Computed values

According to PBE, LiTaF3 [P63/mmc] (-2.4% uniaxial strain along [1-100]) has a volume of 18 Å³/atom.

According to PBE+U, Bi3FeO6 [P31c] has a largest spin moment on one atom of 4.130 μB.

At the PBEsol level, Li<sub>5</sub>SbO<sub>5</sub> [C2/m] (ε_[001] = +1.5%, uniaxial) shows a lowest optical phonon at the zone centre (negative if imaginary) of 159.2 cm⁻¹, a mean electronic relative permittivity of 3.291 and a long-wavelength refractive index (mean over directions) of 1.814.

According to LAK, CsLaZr<sub>2</sub>Se<sub>6</sub> [P-6m2] (remark: doubtful: it includes the strain energy of another functional's geometry) has a formation energy of -1.4 eV/atom.

According to PBEsol, Nb<sub>3</sub>V<sub>2</sub>N<sub>5</sub> [Amm2] (+2% equibiaxial strain in (100)) has a lattice constant a of 2.755 Å, a lattice constant b of 14.56 Å, a lattice constant c of 5.038 Å, a density of 7.408 g/cm³, a mean distance to the nearest neighbour of 2.152 Å and a shortest distance from Nb to its first shell of neighbours of 2.194 Å.

According to HSE06@PBE, GaPO<sub>4</sub> (gallium phosphate) [I-4] has a calculated smallest direct gap of 6.748 eV. Measurements on GaPO4 (P3121) find a band gap of 7.1 eV.

According to PBEsol, Nb<sub>3</sub>Cu [Pm-3m] (in the Zr<sub>3</sub>Cu lattice) has a density of states within about 0.2 eV of the Fermi level of 1.521 states/eV per atom and a mean Fermi velocity of 3.110 10⁵ m/s.

At the PBEsol level, alpha-NaFeO2-type lithium nickel oxide (+0.75% equibiaxial strain in (0001)) shows a magnetic moment of 0.2 μB/atom.